crystal & space group & system & theory & remark & result & lab value \\
\hline
O5V2 & C2/m & - & PET-OMAD-S+D3(BJ) (machine-learned potential) & - & atomic volume 11 Å³/atom & volume 12.42 Å³/atom (diffraction) \\
Ge2O8SiSn & C2/c & - & HSE06@PBE & - & computed bandgap energy 3.8 eV & - \\
Lu2Fe4SnSi3 & Pma2 & - & DFT (PBE) & - & largest on-site spin moment 1.930 μB & - \\
SSeW & P-3m1 & - & r2SCAN+rVV10 & - & computed Eg^dir 1.826 eV & SSeW (alloy, P63/mmc): optical gap 1.77 eV (1 layer, micro-photoluminescence peak) \\
NiO3Zn2 & P-3m1 & -2% biaxial strain in the (0001) plane & DFT (LDA) & - & magnetic moment 0.0 μ_B/atom & - \\
HgSe6Zn5 & Pm & +2% biaxial strain in the (001) plane, other dimensions held & DFT (LDA) & - & directional harmonic mean hole mass ⟨1/mh*⟩⁻¹ 0.142 m₀; energy difference ΔE with respect to the unstrained lattice 8.663 meV per atom; average in-plane stress (tensile positive) 2.914 GPa & - \\
gray antimony (Sb) & - & -1% uniaxial strain along [11-20] & PET-OMAD-S (machine-learned potential) & without LO-TO splitting & highest-frequency Γ mode without LO–TO splitting 136 cm^-1 & unstrained Sb (A7 (Sb-I), R-3m): highest zone-centre phonon 149.8 cm⁻¹ (300 K, Raman spectroscopy) \\
CoFe3Ni8 & P2/m & - & PET-OMat-S (machine-learned potential) & - & enthalpy of formation -0.1 eV atom⁻¹ & - \\